LDA predicts that a Cl_i^0 center in Cs3RbCl4 [Cmmm] (pure-element reservoirs, 32-atom supercell) (remark: doubtful: it includes the strain energy of another functional's geometry) has an E_f of 0.04 eV.
PET-OMAD-S (machine-learned potential) gives delta′-NbN a mean atomic volume of 10.4 Å^3/atom. When it is measured, the volume is 10.55 Å³/atom (diffraction).